When BaCuF$_{4}$ (Cmc2$_{1}$) (+2% uniaxial strain along [100]) is calculated with PBEsol (remark: doubtful), the average strain perpendicular to the loading direction is -0.808 %.
We ran GW (G0W0 from PBE) on Sc$_{2}$GaN$_{3}$ (P$\bar{3}$m1) (-1% biaxial strain in the (0001) plane) and found that its computed bandgap is 1.77 eV.
When ordered Cd$_{0.5}$Hg$_{0.5}$Se$_{0.5}$Te$_{0.5}$ (P3m1) (-1.5% uniaxial strain along [0001]) is calculated with PBEsol (remark: without LO-TO splitting), the ω$_{max}$(Γ) is 164 cm⁻¹.
We ran PBE on Au$_{5}$PdSn$_{2}$ (Pmm2) and found that its ΔE$_{f}$ is -0.14 eV per atom.
We ran revPBE on ordered Sc$_{0.5}$In$_{0.5}$N (R$\bar{3}$m) (+4.5% uniaxial strain along [1-100]) and found that its harmonic average of the effective mass of holes over crystal directions is 0.430 m_0.
When TiW (Cmmm) is calculated with PBEsol, the N(E) within ~0.2 eV of E$_{F}$ is 1.355 states/eV per atom and the mean magnitude of the group velocity on the Fermi surface is 4.166 10⁵ m/s.
When AlB$_{3}$N$_{4}$ (R3m) (at 3 GPa) is calculated with GFN1-xTB (tight binding) (remark: doubtful), the harmonic average of the effective mass of holes over crystal directions is 2.256 m_0.
We ran PBE on Ba$_{3}$SrNb$_{2}$O$_{9}$ (P$\bar{3}$m1) (+3% biaxial strain in the (0001) plane, other dimensions held) (remark: doubtful) and found that its harmonic average of the effective mass of holes over crystal directions is 1.890 m_0 and its strain energy per atom is 19.27 meV atom⁻¹.
When Ta$_{3}$As$_{5}$ (P4/mmm) is calculated with r²SCAN, the density ρ is 11.19 g cm⁻³, the mean nearest-neighbour distance is 2.776 Å, the cell length a is 4.603 Å, the lattice parameter c is 6.426 Å and the mean As-site bond distance (CN = 12) is 2.947 Å.
When monoclinic NaOH (P21/m) (+1% biaxial strain in the (001) plane) is calculated with PBE, the average volume per atom is 11.3 Å³/atom. When unstrained NaOH (P21/m) is measured, the volume is 10.98 Å³/atom (diffraction).
We ran PBEsol on Ta$_{5}$MoC$_{3}$N$_{3}$ (P3m1) (+2% uniaxial strain along [11-20]) and found that its average volume per atom is 10.6 Å³/atom.
When La$_{2}$YTaO$_{7}$ (Cmmm) is calculated with PBEsol, the average volume per atom is 14.4 Å³/atom.
When NbRu (P4/mmm) (at 12 GPa) is calculated with PBEsol, the cell length a is 2.988 Å, the lattice parameter c is 3.316 Å, the density ρ is 10.88 g cm⁻³, the mean nearest-neighbour distance is 2.685 Å, the shortest Ru–X distance (X in the first shell) is 2.685 Å and the longest Ru bond length in the first coordination shell is 3.316 Å. As measured, NbRu (P4/mmm) at ambient pressure has a = 3, c = 3.38 Å (diffraction).
When Sr$_{2}$FeMnO$_{6}$ (Fm$\bar{3}$m) is calculated with PET-OMat-S (machine-learned potential), the bulk modulus B$_{0}$ is 123 GPa.
We ran LDA on Cd4S3Te (Cm) and found that its m$_{e}$* is 0.09 m_0.
We ran HSEsol on scandium(III) phosphate (ScPO$_{4}$) (I$\bar{4}$) (+2.4% biaxial strain in the (001) plane, other dimensions held) and found that its computed lowest direct bandgap is 6.664 eV.